First-principles data

* C$_{26}$H$_{18}$Se$_{2}$ in P$\bar{1}$, under an applied pressure of 2 GPa: rVV10 (remark: doubtful: the cell isn't fully relaxed) volume 9.4 Å³ per atom; vs measured: C26H18Se2 (P-1) at ambient pressure: volume 11.06 Å³/atom (292 K, diffraction)
* SnZn$_{3}$Rh$_{4}$ in I4/mmm: DFT (LDA) volume 13.5 Å³ per atom